Calculated properties

Calculations on HfZrN₂ in P6̄m2 (P-6m2 order with 50% unlike pairs) with PET-MAD-S 1.6 (machine-learned potential) yield an energy relative to the P-6m2 order with 17% unlike pairs of -8.542 meV/atom. With PBE0, we obtain for zincblende gallium antimonide in F4̄3m (+3% uniaxial strain along [111], other dimensions held) a calculated band gap of 0.00 eV. Experimentally, unstrained GaSb (zinc blende, F-43m) has a band gap of 0.72 eV (300 K, optical absorption). Calculations on GaAlO₃ in Cm (+1% biaxial strain in the (001) plane) with DFT (PBEsol) yield a volume of 10.1 Å³ per atom. Calculations on a two-dimensional (2D) nanosheet of BiSbI₆ (+2% uniaxial strain along a shortest lattice vector, other dimensions held) with DFT (PBE) yield a mean distance to the nearest neighbour of 3.072 Å, a height between the outermost atoms of 3.600 Å, a shortest distance from I to its first shell of neighbours of 3.062 Å and a longest distance from I to its first shell of neighbours of 3.126 Å.